Simulation summary

rigid-ion Morse (force field) gives TiZrBa<sub>2</sub>O<sub>6</sub> [P4/mmm] a cell volume per atom of 13.9 Å³ per atom.

SevenNet-l3i5 (machine-learned potential) gives FeB-type hafnium monosilicide a cell volume per atom of 17.2 Å³ per atom. As measured, HfSi (Pnma) has a volume of 16.97 Å³/atom (diffraction).

PET-OMAD-S (machine-learned potential) gives Hg<sub>3</sub>STe<sub>2</sub> [P3m1] a cell volume per atom of 31.4 Å³ per atom.

PBEsol predicts that TiZrHf<sub>2</sub>O<sub>8</sub> [Pm] has a cell volume per atom of 11.0 Å³ per atom.

r2SCAN predicts that Pb2TiZrO6 [P4/mmm] has a cell volume per atom of 13.4 Å³ per atom.

PET-OMat-S (machine-learned potential) gives In<sub>2</sub>EuSi<sub>2</sub> [P4mm] a cell volume per atom of 29.2 Å³ per atom.

SevenNet-l3i5 (machine-learned potential) predicts that WNbGe<sub>2</sub>Si<sub>2</sub> [Cm] (+1% biaxial strain in the (001) plane) has a cell volume per atom of 15.0 Å³ per atom.

PBEsol predicts that Zr<sub>2</sub>Hf<sub>2</sub>CN<sub>3</sub> [R3m] (+3% uniaxial strain along [0001]) has a cell volume per atom of 12.0 Å³ per atom.

PBE+D3(BJ) predicts that Al2SeS [P-6m2] has a cell volume per atom of 23.0 Å³ per atom.

PET-OMAD-S (machine-learned potential) gives KAg3Se2 [C2/m] (+1.5% biaxial strain in the (010) plane) a cell volume per atom of 23.5 Å³ per atom. In experiments on unstrained KAg3Se2 (C2/m), the volume is 23.98 Å³/atom (diffraction).

PET-OMat-S (machine-learned potential) gives TiSnPb<sub>2</sub>O<sub>6</sub> [R3m] (+1.6% uniaxial strain along [0001]) a cell volume per atom of 13.7 Å³ per atom.

r2SCAN+D3(BJ) gives BiSbSeTe<sub>2</sub> [C2/m] a cell volume per atom of 31.9 Å³ per atom.

optB88-vdW gives 1T-hafnium diselenide a cell volume per atom of 25.4 Å³ per atom.

SevenNet-l3i5 (machine-learned potential) gives ordered Ga<sub>0.5</sub>Al<sub>0.5</sub>N [P3m1] (-0.5% biaxial strain in the (0001) plane) a cell volume per atom of 11.1 Å³ per atom.

PBEsol predicts that K2TaNbO6 [Pm] (-0.75% biaxial strain in the (001) plane) has a cell volume per atom of 12.6 Å³ per atom.

r2SCAN predicts that AgCrS<sub>2</sub> (silver chromium disulfide) [R3m] (-1% uniaxial strain along [0001]) has a cell volume per atom of 18.2 Å³ per atom. In experiments on unstrained AgCrS2 (R3m), the volume is 17.93 Å³/atom (4 K, diffraction).